trigonal Co2AlPb2 in P-3m1, +2% biaxial strain in the (0001) plane, other dimensions held / EAM (force field) / strain energy 7.556 meV per atom / average in-plane normal stress (+ tensile, − compressive) 2.666 GPa
tetragonal KBiTi2O6 in P4/mmm, at 2.5 GPa / DFT-PBEsol / V/N 12 Å³ per atom
Mn8Fe5Ni3 in P4/mmm / DFT-PBE / cell length a 5.705 angstrom / c-axis lattice parameter 5.725 angstrom
Zn2LaTaN4 in I-4m2 / MACE-MPA-0 (machine-learned potential) / V/N 13 Å³ per atom
germanium selenide, 2D sheet, +0.75% uniaxial strain along a shortest lattice vector / HSE06@PBE / calculated band gap 1.2 eV
trigonal Al4Se3S in P3m1, on the lattice of Ga4Se3S / GW (G0W0@PBE) / calculated band gap 1.8 eV
Fe3Ni5Zn2 in P4/mmm, -0.75% biaxial strain in the (001) plane / DFT-PBE / V/N 12 Å³ per atom
InGaP2 in P3m1, +2.4% biaxial strain in the (0001) plane, other dimensions held / PET-MAD-S 1.6 (machine-learned potential) / strain energy 13.54 meV per atom / average in-plane normal stress (+ tensile, − compressive) 3.741 GPa
In3SbSe6, 2D sheet, on the lattice of Bi3SbSe6 / DFT (LDA) / average electron effective mass 0.19 m0
rhombohedral GaAlAsSb in R3m / MACE-MPA-0 (machine-learned potential) (remark: without LO-TO splitting) / highest optical phonon frequency at Γ 330 cm^-1
BaPbZrHfO6 in Pmm2, on the lattice of BaPbZrTiO6 / HSEsol / calculated minimum direct band gap 5.197 eV
rhombohedral K4ZnAsP in R3m, +3% uniaxial strain along [11-20] / DFT-PBEsol / strain energy 2.444 meV per atom / σ (uniaxial, tension positive) 0.777 GPa
orthorhombic AlB5P6 in Amm2, at 2 GPa / vdW-DF-C09 / density of states within about 0.4 eV of the Fermi energy 0.083 states/eV per atom
TlGaSSe, 2D sheet / DFT-PBEsol / mean in-plane stiffness (2D Young's modulus) 55.54 N/m
epsilon-TiH2 in I4/mmm / DFT-PBEsol / K0 151 GPa; vs experimental value: bulk modulus = 142 GPa (powder, synchrotron X-ray diffraction to 90 GPa)
trigonal In3GaSe4 in P3m1, +2% uniaxial strain along [11-20] / PBEsol+D3(BJ) (remark: doubtful: the gap is so narrow that the bands may be crossed or inverted) / calculated minimum direct band gap 0.118 eV
rhombohedral In2GaAlO6 in R3, at 4 GPa / HSE06@PBE / calculated minimum direct band gap 4.089 eV
cubic WMoO6 in Fm-3m, +3% biaxial strain in the (001) plane / DFT-r2SCAN / calculated minimum direct band gap 0.293 eV
trigonal sulfur in P3121 / MS2 / frequency of the lowest Γ-point optical mode (negative values denote imaginary frequencies) 74.31 cm^-1
hexagonal Mn2SeTe in P-6m2, +0.5% biaxial strain in the (11-20) plane / DFT-PBE (remark: doubtful) / density of states within about 0.2 eV of the Fermi energy 0.085 states/eV per atom
monoclinic Fe5CoNi4 in C2/m / DFT-PBE / shortest Co–neighbor distance in the first coordination shell 2.502 angstrom / maximum distance from Co to its first-shell neighbors 2.551 angstrom
GaP in P63mc, on the lattice of GaAs / PBE+D3 / calculated band gap 0.6 eV; vs experimental value: GaP (P63mc): band gap = 2.19 eV (nanostructure, film, 10 K, photoluminescence excitation)
orthorhombic SnGeO4 in Pnc2, +3% biaxial strain in the (001) plane / PBE0@PBE / calculated band gap 3.2 eV
rhombohedral GeAs2S2Te2 in R3m, on the lattice of GeSb2S2Te2 / rev-vdW-DF2 / mean distance to the closest neighbouring atom 2.753 angstrom / first-shell ⟨d⟩ at the As site 2.791 angstrom
rhombohedral Li2Cr3TeO8 in R-3m / mBJ / maximum spin magnetic moment on a single atom 2.694 μB
monoclinic HfTi3Si2Ge2 in Pm, -1% uniaxial strain along [100] / DFT-r2SCAN / density of states within about 0.2 eV of the Fermi energy 0.259 states/eV per atom
Hf3W2N5 in R-3m / revPBE / density of states within about 0.2 eV of the Fermi energy 0.401 states/eV per atom
MgHgSeTe in R3m / DFT-PBE / K0 38 GPa
orthorhombic LuYAl2O6 in Imm2 / B3LYP+D3(BJ)-ATM / calculated minimum direct band gap 6.575 eV
ScInN2 in C2/m / DFT (LDA) / average electron effective mass 0.16 m0
orthorhombic ZrTi2Si2Ge in Cmmm / rSCAN / V/N 16 Å³ per atom
senarmontite (antimony trioxide) / rev-vdW-DF2 / hole eff. mass (directional harmonic avg.) 2.237 m0